r2SCAN meta-GGA gives SrCu3Si2 (P6/mmm) an E_f of -0.15 eV/atom.

HSE06 hybrid DFT gives BaNdAl3O7 (Cmm2) (remark: 4f levels left out) a computed Eg (direct) of 6.12 eV.

HSE06, with r²SCAN's spin-orbit correction gives Ba3Al2P4 (C2/c) (wavelength: 355, thickness: 2000, diameter: 50, bias: 3, gap: HSE06, bands: semilocal) a computed band gap energy Eg of the photodiode material of 1.78 eV.

HSE06 hybrid DFT predicts that ordered Mg0.75Zn0.25O (Pmn21) has a computed band gap of 4.52 eV.

r2SCAN meta-GGA gives NaIrGe2As (I4mm) an average volume per atom of 19.5 Å3/atom.

fully quasi-harmonic phonons in HSE06+D3 (with r²SCAN's k-mesh correction) predicts that Ga2AlTe3 (C2/m) has a directionally averaged coefficient of linear thermal expansion at 300 K from HSE06 within the full quasiharmonic approximation of 9.6 ppm/°C.

Boltzmann equation in r²SCAN predicts that Tl2Ag2HfTe4 (C222) has an average frequency-normalised phonon broadening at 300 K at the r2SCAN level of 27.8 %.

r²SCANh predicts that ordered CaGeAs1.5P0.5 (C2) has a computed band gap of 1.31 eV.

r²SCAN+U with independent particles and r²SCAN+U's gap predicts that SrNi4O8 (R-3m) has a high-frequency dielectric constant ε∞ in the independent-particle approximation of 7.38, an α at λ = 589 nm of 19.95 per μm and a maximum theoretical power conversion efficiency (PCE) of a solar absorber layer 30 nm thick of 3.5 %.

r2SCAN meta-GGA gives Co6Al5Si (Cmmm) a compression modulus of 193 GPa.

r2SCAN meta-GGA gives ZrNbO4F (Cc) a shear modulus μ of 45 GPa and an elastic modulus of 115 GPa.

DFT (PBEsol) gives Zr5GeSb3 (P63/mcm) a compression modulus of 126 GPa.

r²SCAN+rVV10 predicts that ScIn2Se4 (R-3m) has an E_f of -1.03 eV/atom.

r2SCAN meta-GGA predicts that Zr3AlC (Pm-3m) has a majority-minus-minority spin polarisation of the current of 0.00 %, a minimum directional plasma frequency of 3.51 eV, a highest Drude plasma frequency along any direction of 3.51 eV, a ρλ product of 18.6 10⁻¹⁶ Ω m², a resistivity × electron MFP, best axis of 18.6 10⁻¹⁶ Ω m² and a ρλ along the worst axis of 18.6 10⁻¹⁶ Ω m².

r2SCAN meta-GGA predicts that Li2ZrN2 (P-3m1) has an E_f of -1.31 eV/atom.

r2SCAN meta-GGA predicts that Li5NbO5 (P-1) has a computed Eg (direct) of 4.07 eV.

time-dependent r²SCAN gives Sr3PuO6 (R-3) an energy loss at the strongest EEL peak by time-dependent density functional theory of 32.9 eV.

r2SCAN meta-GGA gives AlTi2O5 (Cmcm) a magnetic moment per atom of 0.12 μ_B/atom.

r2SCAN meta-GGA gives KSrBP2O8 (Cc) an average volume per atom of 13.7 Å3/atom.

DFT (PBEsol) gives Th2Al2C3 (Pnnm) a compression modulus of 152 GPa.

r2SCAN meta-GGA predicts that Li6Mg (R-3) has a shear modulus μ of 5 GPa and an elastic modulus of 13 GPa.

r2SCAN meta-GGA predicts that ZnGa2SiAs4 (I-42m) has an E_f of -0.37 eV/atom.

r2SCAN meta-GGA gives CaV4S8 (Cm) an average volume per atom of 20.6 Å3/atom.

r²SCAN+rVV10 predicts that a (10-11)-oriented Hf2Te3 surface (R-3) has a work function of 4.14 eV.

Boltzmann equation in the hybrid HSE06 gives Gd3InO6 (R-3) a coherence fraction κC/κL at 300 K (HSE06, BTE) of 4.73 % and a mean relative phonon linewidth at 300 K (HSE06) of 1.9 %.

r²SCAN+rVV10 predicts that InSnTe (R-3m) has a computed band gap of 0.09 eV.

r²SCAN+rVV10 gives LiRhPb4 (I4/mcm) a shear modulus μ of 26 GPa and an elastic modulus of 69 GPa.

r²SCAN+U gives Sr3LaFe2Ta2O12 (P1) a highest zone-centre vibrational wavenumber excluding the longitudinal-optical (LO) shift of 802 cm-1, a fraction of the total IR intensity in the strongest line of 12 %, a maximum IR mode intensity of 2650 km/mol per formula unit, a total integrated infrared absorption intensity per unit volume of 87.99 km/mol per Å³ and a wavenumber of the most intense infrared absorption band of 226 cm-1.

HSE06 hybrid DFT gives SrZnO2 (Pmc21) a computed band gap of 3.05 eV. Experimentally, SrZnO2 (Pnma) has a band gap of 3.95 eV (nanostructure, optical absorption edge).

r²SCAN with independent particles and HSE06's gap, at long wavelengths gives ordered Sc0.25Al0.75N (Pmn21) a long-wavelength birefringence in the independent-particle approximation of 0.014 and an independent-particle refractive index in the long-wavelength limit of 2.12.

r2SCAN meta-GGA predicts that Sc3Sb2S (P-3m1) has a compression modulus of 78 GPa.

r²SCAN+rVV10 predicts that LaAg2Sb2 (Cmcm) has a theoretical density of 8.09 g/cm³, an energy above the lowest-energy combination of other phases of 39 meV/atom, an energy of cohesion of 3.88 eV/atom and a DOS at EF of 0.31 per eV per atom.